First-principles data

We ran LDA on Ca2PBr [P-6m2] (remark: doubtful) and found that its mean electron mass is 0.66 electron masses.
When WCoNiSi6 [P3m1] is calculated with MACE-MPA-0 (machine-learned potential), the elastic constant C44 is 86.49 GPa.
When CrMoO6 [P4/mmm] (with the lattice vectors of WMoO6) is calculated with GGA-PBE, the mean distance to the nearest neighbour is 1.883 Å and the mean distance from the Cr site to its 6 nearest neighbours is 1.882 Å.
When K2AuInCl6 [Fm-3m] is calculated with LAK, the mean electron mass is 0.25 electron masses.
We ran PBE+D3(BJ) on CsH [Pm-3m] and found that its static permittivity is 14.5.
When TiReS4 [P-6m2] is calculated with PBE+D3(BJ), the energy of formation is -0.85 eV per atom.
We ran GGA-PBE on BaS2 (barium disulfide) [C2/c] and found that its calculated band gap is 1.55 eV. As measured, BaS2 (C2/c) has an optical gap of 2.7 eV (give or take 0.1, taken as an indirect gap, at room temperature, from a Tauc plot of transmittance, on a polycrystalline film).
When ordered Ge0.25Si0.75 [C2/m] (uniaxially strained by -0.75% along [100]) is calculated with WC, the calculated band gap is 0.45 eV.